According to DFT-PBEsol, La2 Ni1 Sb1 in Pnma, #62 (under uniaxial strain of +1% in the [001] direction) has a mean atomic volume of 26.6 Å³/atom.
At the DFT (r2SCAN) level, Ge1 Si2 in P-3m1, #164 shows a mean atomic volume of 20.9 Å³/atom.
According to vdW-DF2, Co1 Fe4 Ti1 in F-43m, #216 (remark: doubtful) has a mean atomic volume of 12.8 Å³/atom.
According to HSE06+D3, C4H6N2Se4 in P-1, #2 (1 GPa) has a mean atomic volume of 12.9 Å³/atom.
According to DFT-PBEsol, Ba1 Ca1 Fe1 O6 Sr1 in I-4m2, #119 has a mean atomic volume of 13.2 Å³/atom.
At the SevenNet-0 (machine-learned potential) level, AgSeO3 in P21/m shows a mean atomic volume of 13.4 Å³/atom.
At the PET-OMat-S+D3(BJ) (machine-learned potential) level, NpCl3 in P63/m shows a mean atomic volume of 24.5 Å³/atom. In experiments on it, the volume is 25.36 Å³/atom (diffraction).
At the DFT-PBEsol level, Co2 Mo1 Pt1 in I4/mmm, #139 (7.5 GPa) shows a mean atomic volume of 12.3 Å³/atom.
At the MACE-MPA-0 (machine-learned potential) level, Ge3 O8 Zr1 in C2/m, #12 shows a mean atomic volume of 10.6 Å³/atom.
At the hybrid DFT (HSE06) level, Ta5Mn4Ni in P4/mmm (+3% biaxial strain in the (001) plane) shows a mean atomic volume of 14.7 Å³/atom.
At the PET-OMat-S (machine-learned potential) level, Rh3 V1 in Pm-3m, #221 shows a mean atomic volume of 13.7 Å³/atom. Measurements on it find a volume of 13.66 Å³/atom (diffraction).
According to DFT (r2SCAN), Te1 Zn1 in P6_422, #181 (2 GPa) has a mean atomic volume of 25.0 Å³/atom. In the lab, Te1 Zn1 (F-43m) at ambient pressure shows a volume of 28.22 Å³/atom (diffraction).